Sr2Zn3As2O2 (I4/mmm): theory against experiment

### Lattice constant a
| source | value | notes |
|---|---|---|
| HSE06 | 4.1 Å | calculated |
| PBEsol | 4.061 Å | calculated |
| experiment | 4.095 Å | - |

### Lattice constant c
| source | value | notes |
|---|---|---|
| HSE06 | 19.03 Å | calculated |
| PBEsol | 18.66 Å | calculated |
| experiment | 18.918 Å | - |